First-principles data

Cu2Sb in P4/nmm was studied in r²SCAN, where its magnetization M equals 0.0 μB/atom. monticellite (MgCaSiO₄) in Pnma (temperature: 300) was studied in Boltzmann equation in r2SCAN, where its isotropic average of the lattice thermal conductivity at 300 K at the r2SCAN level equals 6.85 W/(m K), its lattice thermal conductivity along the least conductive direction at 300 K (BTE, r2SCAN) equals 5.08 W/(m K), its r2SCAN Boltzmann-transport lattice thermal conductivity anisotropy (highest/lowest direction) at 300 K equals 1.53, its mean fractional phonon linewidth at T = 300 K from r²SCAN Boltzmann transport calculations equals 1.54 % and its off-diagonal fraction κOD/κL at 300 K (BTE, r2SCAN) equals 6.21 %. In the lab, it shows a thermal conductivity of 3.19 W/(m K) (monticellite, 298 K). Y₂GeAs in Cmcm was studied in r²SCAN, where its elastic shear modulus equals 52 GPa and its Young's modulus E equals 128 GPa. chalcopyrite AlCuSe₂ in I-42d (temperature: 300, carriers: holes, doping: 19) was studied in r²SCAN, where its AMSET hole mobility along the second-best axis at 300 K equals 44 cm2/V·s, its relative contribution of polar optical phonons to hole scattering in the pure crystal at 300 K equals 98 %, its Fröhlich scattering rate for holes in the pristine material at 300 K equals 30.0 per ps, its hole drift mobility μ computed using AMSET at a carrier density of 10¹⁹ cm⁻³ and 300 K equals 34 cm2/V·s, its AMSET electrical conductivity at 300 K for a hole concentration of 10¹⁹ cm⁻³ equals 54 S/cm and its p-type PF_max (AMSET, best axis, 300 K) equals 17.1 μW/(cm K²). Within r2SCAN+rVV10, alpha-Be₃N₂ is found to have a magnetization M of 0.0 μB/atom. Ta3SnC in Cmcm was studied in r²SCAN, where its mean atomic volume equals 16 Å³ per atom. Within PBEsol, at 300 K with vibrations, MoUC₂ in Pnma is found to have a V(300 K) from PBEsol including phonons of 12.26 Å³ per atom. When it is measured, the volume is 12.54 Å³/atom (diffraction). GeSiO4 in P3121 was studied in r²SCAN, where its calculated density equals 3.50 g/cm³, its decomposition energy (negative if stable) equals 41 meV atom⁻¹ and its energy of cohesion equals 5.70 eV atom⁻¹. Within r2SCAN+rVV10, BeZnSe₂ in I-42d is found to have a magnetization M of 0.0 μB/atom. The (0001) face of LiBC in P6₃/mmc (another cut) was studied in r²SCAN (remark: may be polar), where its γ_surf equals 2.1 J m⁻². Within HSE, Sr₃SiO in Pnma is found to have a computed lowest direct bandgap of 0.71 eV. In experiments on Sr3SiO (Pnma), the optical gap is 0.84 eV (from a Tauc plot for a direct gap, at room temperature, by diffuse reflectance, on a pressed powder). Within r²SCAN, Heusler Ni2ZrIn in Fm-3m is found to have a bulk modulus B of 154 GPa. Within Boltzmann equation in the hybrid HSE06, orthorhombic BaSi₂ in Pnma is found to have a HSE06 BTE fraction of phonon thermal conductivity arising from intermode tunneling at 300 K of 7.38 %, a κph anisotropy ratio (max/min, 300 K, HSE06-BTE) of 1.26, a lattice thermal conductivity along the least conductive direction at 300 K (BTE, HSE06) of 1.17 W/(m K), an average phonon linewidth as a percentage of frequency at 300 K from a BTE calculation at the HSE06 level of 2.62 % and a directionally averaged HSE06 κL at 300 K of 1.32 W/(m K). In the lab, BaSi2 (Pnma) shows a thermal conductivity of 1.38 W/(m K) (polycrystal, 295 K). The (100) face of Cs₂Te₃ in Cmc2₁ was studied in r2SCAN+rVV10, where its γ_surf equals 0.3 J m⁻². Zn₄Zr₃Mg in I4/mmm was studied in r²SCAN, where its formation energy equals -0.3 eV atom⁻¹. Within r²SCAN, Ni₅CaSi₂ in Immm is found to have a r2SCAN resistivity of a square wire of width 8 nm at 300 K, including any spin-orbit correction of 17.3 micro-ohm cm, a Drude momentum relaxation time of electrons at 300 K in r2SCAN, with any spin-orbit coupling correction included of 17.2 fs, a phonon-limited resistivity at 77 K from the Ziman formula (r2SCAN, including any spin-orbit correction) of 2.69 micro-ohm cm, a Drude plasma frequency calculated with r2SCAN of 3.87 eV, a (1/ρ)(dρ/dT) of the phonon-limited resistivity at 300 K in r2SCAN with any SOC correction of 0.377 % per K and a resistivity anisotropy ρ_max/ρ_min (r2SCAN, with any spin-orbit correction) of 3.55. Within r2SCAN+U with the gap of HSE06, with independent particles, Ni₃Na₂O₅ in P-1 is found to have a film extinction coefficient at 365 nm of 0.66 and a film RI at 365 nm of 2.76. Within r²SCAN, ZnAg₂SiTe₃S in Cm is found to have a lattice thermal conductivity along the a axis at 300 K from the Boltzmann transport equation with r2SCAN of 0.97 W/(m K), a κph(300 K) parallel to b from the Peierls–Boltzmann equation at the r²SCAN level of 0.85 W/(m K), a lattice thermal conductivity κL in the c direction at 300 K from the phonon BTE with the r2SCAN functional of 0.77 W/(m K), a Λ at κ_cum/κL = 0.5 (r2SCAN phonon BTE, 300 K) of 18.6 nm, an isotropic average of the lattice thermal conductivity tensor at 300 K without isotopic disorder (phonon Boltzmann equation, r2SCAN meta-GGA) of 0.84 W/(m K) and a r2SCAN BTE 4ph share of heat-carrying phonon scattering at T = 300 K of 23.5 %. InTh₃C₂ in P6₃/mmc was studied in r²SCAN, where its mean atomic volume equals 24 Å³ per atom. Within Boltzmann equation in r2SCAN, GaAgTeSe in I2₁2₁2₁ is found to have an off-diagonal fraction κOD/κL at 300 K (BTE, r2SCAN) of 15.78 %, a r2SCAN Boltzmann-transport lattice thermal conductivity anisotropy (highest/lowest direction) at 300 K of 1.16, a lattice thermal conductivity along the least conductive direction at 300 K (BTE, r2SCAN) of 0.67 W/(m K), a mean fractional phonon linewidth at T = 300 K from r²SCAN Boltzmann transport calculations of 5.50 % and an isotropic average of the lattice thermal conductivity at 300 K at the r2SCAN level of 0.711 W/(m K). Within r²SCAN, the (11-21) face of Sn₄Rh₆Ac in P-6m2 is found to have a γ_surf of 1.4 J m⁻². CuC₂S₂O₆F₆ in P-1 was studied in r2SCAN+U+rVV10, where its bulk modulus B equals 21 GPa. Within r²SCAN, HfIn₂O₅ in Pnma is found to have a bulk modulus B of 161 GPa. Within PBEsol+DMFT at 1000 K with no U on the anions, FeGeO₃ clinopyroxene in C2/c (double counting: following, bands: pbesol, kelvin: 1000, wavelength: 633) is found to have a paramagnetic gap from the DMFT optics calculation of 0.5 eV, a DMFT reflectance at 633 nm of 12 %, a DMFT-calculated linear absorption coefficient for 633 nm light of 0.7 per μm, a photon energy at which an insulator's DMFT absorption coefficient reaches 5 μm⁻¹ of 3.1 eV and a DMFT solar absorptance of an insulating film 200 nm thick of 17 %. Sc2HfN3 in Immm (spin-orbit: if heavy) was studied in Ziman's formula (on r2SCAN's electron-phonon coupling, with PBEsol's spin-orbit correction), where its (1/ρ)(dρ/dT) of the phonon-limited resistivity at 300 K in r2SCAN with any SOC correction equals 0.513 % per K. Within r²SCAN, the (10-14) face of PbGeB₂O₆ in R-3 is found to have a γ_surf of 0.6 J m⁻². Within r²SCAN, the (010) face of ZnPdSc in Cmcm is found to have a γ_surf of 1.5 J m⁻². Within r2SCAN+rVV10, Y₄As₃S in I4/mmm is found to have a computed bandgap energy of 0.0 eV. Sn₇NiPr₃ in Amm2 was studied in r²SCAN (remark: 4f levels left out), where its computed bandgap energy equals 0.0 eV. Within r²SCAN, Ta₅Ba₂O₉ in P4/mmm is found to have an electron mean free path–resistivity product λρ_0 of 31.3 10⁻¹⁶ Ω m², a ρλ figure of merit along the optimum axis of 21.6 10⁻¹⁶ Ω m², a ρλ figure of merit along the least favorable axis of 279.4 10⁻¹⁶ Ω m² and a degree of current spin polarization (negative when minority-spin dominated) of 0.00 %. trigonal LaSc₃B₄O₁₂ was studied in r2SCAN+U, where its mean atomic volume equals 11 Å³ per atom. Measurements on LaSc3B4O12 (Cc) find a volume of 11.10 Å³/atom (diffraction). Within r²SCAN, the (11-21) face of Ag₅Mg in P-62m is found to have a γ_surf of 1.0 J m⁻².